| Compound | Symmetry | observed | Method | Result |
|---|---|---|---|---|
| FeLaO3 | P-3m1, #164 | FeLaO3 (orthorhombic, Pnma): density 6.63 g/cm³ | PBEsol | density ρ 6.275 g/cc; average distance from each atom to its closest neighbor 2.172 Å; a 3.690 Å; c 10.89 Å; avg. NN distance at the Fe site (4 neighbors) 2.099 Å |
| InNaCl4 | P3m1, #156 | - | PBE+D3(BJ) | density ρ 3.180 g/cc; average distance from each atom to its closest neighbor 2.663 Å; a 4.425 Å; c 8.609 Å; first-shell ⟨d⟩ at the Cl site 2.891 Å |
| YTeCl | P63mc | - | PBE+D3(BJ) | density ρ 4.607 g/cc; average distance from each atom to its closest neighbor 2.853 Å; a 4.234 Å; c 11.70 Å; avg. NN distance at the Y site (6 neighbors) 2.887 Å |
| Se | P3121, #152 | a = 4.3, c = 4.89 Å (diffraction); Se (phase not stated): density 4.81 g/cm³ (printed as specific gravity) | LDA | density ρ 5.745 g/cc; average distance from each atom to its closest neighbor 2.447 Å; a 3.928 Å; c 5.124 Å; avg. NN distance at the Se site (2 neighbors) 2.447 Å |
| InTl5Y2 | I4/mmm, #139 | - | PBE | density ρ 10.11 g/cc; average distance from each atom to its closest neighbor 3.364 Å; a 6.745 Å; c 9.489 Å; avg. NN distance at the Tl site (12 neighbors) 3.367 Å |
| Sn2In2Pd3Co3 | Pmm2, #25 | - | PBEsol | density ρ 9.491 g/cc; average distance from each atom to its closest neighbor 2.541 Å; a 4.268 Å; lattice parameter b 5.272 Å; c 7.490 Å; avg. NN distance at the Sn site (9 neighbors) 2.699 Å |
| 2H-CrSe2 | - | - | rev-vdW-DF2 | density ρ 6.187 g/cc; average distance from each atom to its closest neighbor 2.424 Å; a 3.195 Å; c 12.75 Å; shortest distance between chromium and a neighbouring atom 2.424 Å |
| TiNi austenite | - | density 6.45 g/cm³ (high-temperature phase, Nitinol, near-equiatomic), a = 3.015 Å (B2, 298 K) | PBEsol | density ρ 6.759 g/cc; average distance from each atom to its closest neighbor 2.571 Å; a 2.969 Å; avg. NN distance at the Ti site (8 neighbors) 2.571 Å |